{"formula": "Ta2RhNiCu2Al2", "sg": "P-4m2", "xc": "DFT-LDA", "heat of formation [eV atom⁻¹]": -0.36}
{"formula": "SnSb4Te7", "sg": "P-3m1", "xc": "r²SCAN+rVV10", "wavenumber of the lowest-lying optical phonon at the Brillouin zone centre (negative if imaginary) [cm⁻¹]": 15.48}
{"formula": "zinc-blende GaAs", "sg": "F-43m", "case": "+4.5% uniaxial strain along [001], other dimensions held", "xc": "r²SCANh", "theoretical min. direct gap [eV]": 0.970, "measured": "unstrained GaAs (zincblende, F-43m): band gap = 1.42 eV (300 K, spectroscopic ellipsometry)"}
{"formula": "HfTa2C3", "sg": "Immm", "xc": "TM", "heat of formation [eV atom⁻¹]": -0.86}
{"formula": "In3GaAlN5", "sg": "R3m", "case": "+3% biaxial strain parallel to (10-10)", "xc": "r²SCAN+D4", "theoretical band gap [eV]": 0.24}
{"formula": "Zn8SeTe7", "sg": "P3m1", "xc": "PET-OMAD-S (machine-learned potential)", "heat of formation [eV atom⁻¹]": -0.42}
{"formula": "3R-tantalum disulfide", "case": "+2% biaxial strain parallel to (0001)", "xc": "rev-vdW-DF2", "average volume per atom [Å^3/atom]": 19.8, "measured": "unstrained TaS2 (Fmm2): volume = 35.06 Å³/atom (diffraction)"}
{"formula": "AgAuGa2Se4", "sg": "P2/m", "xc": "PBEsol+D3", "average volume per atom [Å^3/atom]": 27.3}